- CsSeO2F (P2_1/m): r2SCAN+rVV10 formation energy -1.70 eV/atom
- YMgGa (P4/nmm): phonons alone in PBEsol, at 300 K mean free path of electrons at 300 K 5.1 nm
- LuIrAl (Pnma): r2SCAN net magnetic moment 0.00 μB/atom
- Lu2IrH3I2 (P3m1): PBE density 7.63 g/cm³, energy above competing phases 78 meV/atom, cohesive energy 3.90 eV/atom, states at Fermi level 0.17 per eV per atom
- HfSeS2 (Pm): r2SCAN+rVV10 density 6.25 g/cm³, energy above competing phases 27 meV/atom, cohesive energy 5.21 eV/atom
- Nb2MoGe (Ama2): anisotropic Eliashberg theory in r2SCAN superconducting temperature by anisotropic Eliashberg theory in r2SCAN 1.4 K
- CuCrS2 (R3m): r2SCAN density 4.57 g/cm³, energy above competing phases 10 meV/atom, cohesive energy 4.09 eV/atom
- CaICl2 (P2/m): r2SCAN+rVV10 net magnetic moment 0.00 μB/atom
- MgInAlS4 (I-4): r2SCAN ratio of the lattice thermal conductivity in r2SCAN at 300 K in the best direction to that in the worst 1.3, lattice thermal conductivity in r2SCAN at 300 K in the worst direction 7.24 W/(m K), lattice thermal conductivity in its best direction at 300 K by the Boltzmann equation in r2SCAN 9.40 W/(m K), free path beyond which half of the heat is carried at 300 K by the Boltzmann equation in r2SCAN 120.1 nm, mean lattice thermal conductivity with one isotope of each element at 300 K by the Boltzmann equation in r2SCAN 8.00 W/(m K)
- rhombohedral KIO3: r2SCAN electronic permittivity 3.41, lowest optical vibration at Γ 86 cm⁻¹, highest vibration at Γ, with the longitudinal shift 807 cm⁻¹, mean frequency of the polar vibrations 98 cm⁻¹, ions' part of the static permittivity 5.9
- K3VO4 (P2_13): r2SCAN formation energy -2.35 eV/atom
- ordered Cs0.5Rb0.5SnBi (P-6m2): r2SCAN+rVV10 formation energy -0.36 eV/atom
- KAsH2 (C2), element: K: PBEsol, harmonic frequency of the lowest optical phonon at the zone's centre by PBEsol (negative if imaginary) 76 cm⁻¹, highest phonon at Γ without the LO shift by PBEsol 1983 cm⁻¹, lowest phonon among the waves that double the cell (negative if imaginary) by PBEsol 37 cm⁻¹, most imaginary phonon (negative, or 0 if there is none) by PBEsol 0 cm⁻¹, top of the phonon spectrum by PBEsol 2035 cm⁻¹, mean phonon frequency by PBEsol 531 cm⁻¹
- NaMnCdGe2 (P2_1/m): r2SCAN root-mean-square Fermi velocity 4.85 10⁵ m/s
- RbK2As (Fm-3m): r2SCAN+rVV10 density 3.02 g/cm³, energy above competing phases -1 meV/atom, cohesive energy 1.89 eV/atom
- NaVMoO6 (P1): r2SCAN density 4.00 g/cm³, energy above competing phases 58 meV/atom, cohesive energy 5.42 eV/atom
- A-site-ordered double perovskite BaSmMn2O6 (P4/mmm): r2SCAN (remark: 4f moments left out) net magnetic moment 0.70 μB/atom
- ordered Ba0.5Sr0.5ZrO3 (Pmc2_1): r2SCAN volume 14.4 Å³/atom
- CsLa2Te3 (P-6m2): BEEF-vdW largest atomic moment 0.20 μB, magnetisation 0.04 T, size of the spin polarisation at Fermi level 17 %, lead of parallel spins over the best other order 0.0 meV per magnetic atom
- PdHg2 (Fm-3m): r2SCAN volume 22.1 Å³/atom
- TiW3 (Fm-3m): r2SCAN, at 300 K with vibrations volume at 300 K with vibrations by r2SCAN 15.86 Å³ per atom
- Mg2Rh5GeB2 (P4/mbm): r2SCAN volume 12.7 Å³/atom; vs observed: volume 12.61 Å³/atom (diffraction)
- Bi2O3 (P-421c): r2SCAN+rVV10 density 9.25 g/cm³, energy above competing phases 13 meV/atom, cohesive energy 4.06 eV/atom; vs observed: density 9.14 g/cm³ (β, tetragonal); Bi2O3 (P21/c): cohesive energy 1735.6 kJ/mol (298.15 K, enthalpy of atomisation at 298 K)
- Be(N3)2 (P4_2/m): r2SCAN+rVV10 volume 13.0 Å³/atom
- K3NbTe3Se (Pnma): r2SCAN+rVV10 (remark: without LO-TO splitting) highest zone-center phonon frequency 327 cm-1
- BaPt2Bi2 (P4/nmm): r2SCAN+rVV10 net magnetic moment 0.00 μB/atom
- CsAuSe3 (C2/c): r2SCAN+rVV10 density 6.06 g/cm³, energy above competing phases 7 meV/atom, cohesive energy 3.10 eV/atom
- BaGeTeS (Pmn2_1): an independent-particle absorption spectrum (r2SCAN, shifted to HSE06's gap) (remark: by direct transitions alone, 0.08 eV above the indirect gap) photon energy at which absorption reaches 1 per μm 1.35 eV
- LiCdPS4 (I-4): an optimally tuned hybrid (PBE-based) tuned share of exact exchange at short range 32.8 %, spread of the Wannier function that it's tuned on 2.00 Å²
- Tl2SbF5 (I4mm): vdW-DF-cx net magnetic moment 0.00 μB/atom
- SbBr3 (P6_3): r2SCAN+D3 hole mass in the heaviest direction 3.999 mₑ, holes' distance to the next band at their edge 0.13 eV, ratio of the heavier carrier's mean mass to the lighter one's 4.29, mean mass of the heavier carrier 3.68 mₑ
- CaP3 (P-1): r2SCAN net magnetic moment 0.00 μB/atom